Simulation summary

[DFT-r2SCAN] BaGa in R-3m, ε = +3% along [11-20], all other strain components zero (remark: without LO-TO splitting): highest optical phonon frequency at Γ = 208 cm-1
[DFT-HSE06] Ca2Pd3Zn in R-3m (remark: without LO-TO splitting): highest optical phonon frequency at Γ = 228 cm-1
[PET-OMat-S (machine-learned potential)] GaAl2BN4 in I-4 (remark: without LO-TO splitting): highest optical phonon frequency at Γ = 778 cm-1
[DFT-PBEsol] NbMoVCrC2 in P4mm (remark: without LO-TO splitting): highest optical phonon frequency at Γ = 708 cm-1
[optB88-vdW] TiNBr in R-3m, ε_[11-20] = -2%, uniaxial (remark: without LO-TO splitting): highest optical phonon frequency at Γ = 608 cm-1
[DFT-r2SCAN] InAl2P2Sb in Cm, ε_[100] = -1.2%, uniaxial (remark: without LO-TO splitting): highest optical phonon frequency at Γ = 443 cm-1
[DFT-HSE06] Cd5S2Se3 in R3m, (0001) in-plane biaxial strain of -1% (remark: without LO-TO splitting): highest optical phonon frequency at Γ = 293 cm-1
[DFT-PBEsol] γ-TaNO, (001) in-plane biaxial strain of -1.6% (remark: without LO-TO splitting): highest optical phonon frequency at Γ = 986 cm-1; vs expt.: unstrained TaNO (P21/c): highest zone-centre phonon = 835 cm⁻¹ (powder, Raman at ambient conditions)
[DFT-HSE06] Cd7Sn in Fm-3m, in the Ag7Sn lattice (remark: without LO-TO splitting): highest optical phonon frequency at Γ = 199 cm-1
[DFT-r2SCAN] Cd3S2Te in Imm2 (remark: without LO-TO splitting): highest optical phonon frequency at Γ = 278 cm-1
[DFT-PBEsol] KNaNb2O6 in Pm (remark: without LO-TO splitting): highest optical phonon frequency at Γ = 848 cm-1
[MACE-MPA-0 (machine-learned potential)] MgHg4STe4 in I-4m2 (remark: without LO-TO splitting): highest optical phonon frequency at Γ = 239 cm-1
[HSE06+D3(BJ)] Hf3PtSe8 in P-3m1, (0001) in-plane biaxial strain of -1.6% (remark: without LO-TO splitting): highest optical phonon frequency at Γ = 256 cm-1
[DFT-HSE06] MgAl2TiO6 in R3, ε = -3.6% along [0001], all other strain components zero (remark: without LO-TO splitting): highest optical phonon frequency at Γ = 766 cm-1
[SOGGA11] CrP2 in P63/mmc (remark: without LO-TO splitting): highest optical phonon frequency at Γ = 568 cm-1
[PET-OMAD-S (machine-learned potential)] PtPd3 in Cmmm (remark: without LO-TO splitting): highest optical phonon frequency at Γ = 237 cm-1
[DFT-PBEsol] RbAuH2 in R-3m (remark: without LO-TO splitting): highest optical phonon frequency at Γ = 2068 cm-1
[DFT-PBEsol] RaAl2H6 in R3m (remark: without LO-TO splitting): highest optical phonon frequency at Γ = 1699 cm-1
[DFT-r2SCAN] BaSrPdAg in Amm2, (001) in-plane biaxial strain of -1% (remark: without LO-TO splitting): highest optical phonon frequency at Γ = 122 cm-1
[PET-OMAD-S (machine-learned potential)] AgCuSn in I4mm (remark: without LO-TO splitting): highest optical phonon frequency at Γ = 177 cm-1
[Stillinger-Weber (force field)] ZnHg2SSe2 in Cmc21 (remark: without LO-TO splitting): highest optical phonon frequency at Γ = 431 cm-1
[MACE-MPA-0 (machine-learned potential)] WH in P63/mmc, under biaxial strain of -4.5% in the (0001) plane, other dimensions fixed (remark: without LO-TO splitting): highest optical phonon frequency at Γ = 1379 cm-1
[DFT-PBEsol] HfNb2Mo in P4/mmm (remark: without LO-TO splitting): highest optical phonon frequency at Γ = 230 cm-1
[DFT-r2SCAN] AlSb in P42/mnm (remark: without LO-TO splitting): highest optical phonon frequency at Γ = 330 cm-1; vs expt.: AlSb (F-43m): highest zone-centre phonon = 319 cm⁻¹ (infrared reststrahlen reflectivity)